compound & space group & case & measured & theory & result \\
\hline
ZnSe$_{2}$ & P6$_{3}$/mmc, #194 & - & - & PBE+D3(BJ) & heat of formation 0.0 eV atom⁻¹ \\
SrHfO$_{3}$ & Imma, #74 & - & SrHfO3 (Pnma): band gap = 6.1 eV (film, spectroscopic ellipsometry) & HSE06@PBE & theoretical direct band gap 5.874 eV \\
Zr$_{3}$TiO$_{8}$ & C222, #21 & -1.5% biaxial strain in the (100) plane & - & rigid-ion Morse (force field) & strain energy 4.435 meV per atom; mean in-plane normal stress in the tension-positive convention -3.527 GPa \\
double perovskite Ba$_{2}$MgWO$_{6}$ & Fm$\bar{3}$m, #225 & +0.8% biaxial strain in the (001) plane & - & GLLB-SC & theoretical band-gap energy 5.0 eV \\